First-principles data

Formula	Symmetry	experiment	Method	Result
InAuLa	Pnma	-	r2SCAN	plasma frequency 2.86 eV; rms Fermi velocity 3.22 ×10⁵ m/s; resistivity times mean free path 21.6 ×10⁻¹⁶ Ω m²; lowest plasma frequency 2.73 eV; highest plasma frequency 3.06 eV; resistivity times mean free path along best axis 19.0 ×10⁻¹⁶ Ω m²
RbCaBiCl6	P-31c	-	r²SCAN shifted to the HSE06 gap + SOC	refractive index at long wavelengths 1.79; electronic permittivity 3.20; refractive index at 589 nm 1.85; birefringence at long wavelengths 0.024; birefringence at 589 nm 0.028; Abbe number 17
γ-bismuth triborate	-	BiB3O6 (C2): volume = 11.13 Å³/atom (diffraction)	r2SCAN	volume 9.1 Å³ per atom
MgCa₂GeN	P4/mmm	-	r2SCAN	wavelength (dip in reflectance) 570 nm; reflectance (dip in reflectance) 26 %
Ni4Rh	I4/m	-	r2SCAN	interband ε2 (3 eV) 12; interband ε2 (5 eV) 4.3
WPt4Cu	C2/m	-	r2SCAN	wavelength (dip in reflectance) 500 nm; reflectance (dip in reflectance) 59 %
Ga₄Cu₄Ti₃	Immm	-	r2SCAN	net magnetic moment 0.00 μB per atom
Ba8Sb5Br	I-4	-	r²SCAN+rVV10	formation energy -1.48 eV per atom